Computed values

- In2GaSb3 (P3m1, no. 156): DFT-PBEsol C44 20.86 GPa
- InAlGa2O6 (R3, no. 146): SevenNet-l3i5 (machine-learned potential) C44 69.80 GPa, ω_max(Γ) of the simulation cell 647.4 cm-1, mixing energy relative to InAl3O6 and InGa3O6 in the R3 structure -0.160 meV atom⁻¹, polycrystalline Poisson's ratio ν (Hill average) 0.310, longitudinal wave velocity of the polycrystalline aggregate 7.030 km/s, transverse acoustic velocity vT in polycrystalline form 3.687 km/s
- SnSi2Ge3 (I-4m2, no. 119): PET-OMAD-S (machine-learned potential) C44 37.00 GPa, polycrystalline Poisson's ratio ν (Hill average) 0.289, estimated Vickers hardness (empirical correlation) 4.742 GPa, longitudinal wave velocity of the polycrystalline aggregate 4.780 km/s, transverse acoustic velocity vT in polycrystalline form 2.602 km/s, Debye characteristic temperature from elastic data 302.0 K
- CaPbS2 (R-3m, no. 166): PET-OMAD-S (machine-learned potential) C44 46.34 GPa
- Zr4CoAu (I422, no. 97): EAM (force field) C44 33.27 GPa
- LiNbO3-type MgTiO3 (R3c): rigid-ion Morse (force field) C44 97.92 GPa, ω_max(Γ) of the simulation cell 822.0 cm-1, polycrystalline Poisson's ratio ν (Hill average) 0.274, longitudinal wave velocity of the polycrystalline aggregate 9.265 km/s, transverse acoustic velocity vT in polycrystalline form 5.170 km/s, Debye characteristic temperature from elastic data 788.0 K; vs measured: MgTiO3 (R-3): Debye temperature 687 K (from elastic constants, from the density and sound velocities measured by Liebermann); MgTiO3 (ilmenite structure, R-3): longitudinal speed of sound 8.38 km/s (polycrystal), transverse speed of sound 4.49 km/s (polycrystal)
- In2GaAlO6 (R3): SevenNet-l3i5 (machine-learned potential) C44 68.18 GPa, ω_max(Γ) of the simulation cell 635.7 cm-1, mixing energy relative to Ga3AlO6 and In3AlO6 in the R3 structure 14.25 meV atom⁻¹, polycrystalline Poisson's ratio ν (Hill average) 0.293, longitudinal wave velocity of the polycrystalline aggregate 6.465 km/s, transverse acoustic velocity vT in polycrystalline form 3.497 km/s
- Zr4AlPb (P-6m2, no. 187): EAM (force field) C44 5.79 GPa, polycrystalline Poisson's ratio ν (Hill average) 0.447, longitudinal wave velocity of the polycrystalline aggregate 4.228 km/s, transverse acoustic velocity vT in polycrystalline form 1.315 km/s, Debye characteristic temperature from elastic data 152.5 K